chalcopyrite CuGaSe2 by DFT (r2SCAN) -> electronic permittivity by r2SCAN 9.64 [measured: electronic permittivity 7.3 (298 K, from refractive index squared)]
ordered Bi2Se1.5S1.5 (space group Pmc21, no. 26) by DFT (r2SCAN) -> electronic permittivity by r2SCAN 13.60
Sr4HfO6 (space group R-3c, no. 167) by DFT (r2SCAN) -> electronic permittivity by r2SCAN 3.69
CuGa5Se8 (space group C2, no. 5) by DFT (r2SCAN) -> electronic permittivity by r2SCAN 8.03 [measured: CuGa5Se8 (tetragonal ordered vacancy compound, I-42m): electronic permittivity 7 (300 K, spectroscopic ellipsometry)]
Ba2InNbO6 (space group Fm-3m) by DFT (r2SCAN) -> electronic permittivity by r2SCAN 4.53
Ga2GeO5 (space group Cmcm) by DFT (r2SCAN) -> electronic permittivity by r2SCAN 3.66
Ag3PSe4 (space group Pmn21, no. 31) by DFT (r2SCAN) -> electronic permittivity by r2SCAN 8.44
α-GaO(OH) (space group Pnma, no. 62) by DFT (r2SCAN) -> electronic permittivity by r2SCAN 3.49